DFT results

DFT (PBE) run on ordered In0.75Ga0.25Te in I422, biaxial ε_∥ = +3%, (001) plane finished: theoretical E_g^dir = 0.231 eV
DFT (r2SCAN) run on HfTe2 (hafnium(IV) telluride) in Pa-3 finished: lattice parameter along the a axis = 7.096 Å, crystal density = 8.062 g/cm3, mean NN distance = 2.908 Å
DFT (PBEsol) run on Mn2PAs in Pmn21, +1.5% biaxial strain in the (001) plane finished: cell volume per atom = 13 Å^3/atom
DFT (PBE) run on Nb4CN3 in P3m1, P3m1 order with 12% unlike pairs (remark: doubtful: it includes the strain energy of another functional's geometry) finished: relative energy vs. P-6m2 ordering = -24.91 meV per atom
DFT (PBEsol) run on InAl3O6 in R3, -1% biaxial strain in the (0001) plane finished: strain energy = 3.207 meV per atom, direction-averaged in-plane stress σ_ip (positive for tension) = -5.143 GPa
DFT (PBEsol) run on CsI in Fm-3m, -1.5% biaxial strain in the (001) plane finished: theoretical E_g^dir = 3.950 eV; vs expt.: unstrained CsI (B2 (CsCl-type), Pm-3m): band gap = 6.3 eV
hybrid DFT (HSE06) run on InCrO3 in R3c, biaxial ε_∥ = +2%, (11-20) plane finished: max. atomic spin moment m_s = 2.903 Bohr magnetons; vs expt.: InCrO3 (Pnma): ordered moment = 2.5 μB (for Cr, at 1.5 K, by neutron diffraction, on a polycrystal)
DFT (PBEsol) run on CaTiO3 (calcium titanium oxide) in P4mm (remark: without LO-TO splitting) finished: highest phonon wavenumber at q = 0 (without LO–TO splitting) = 652 cm⁻¹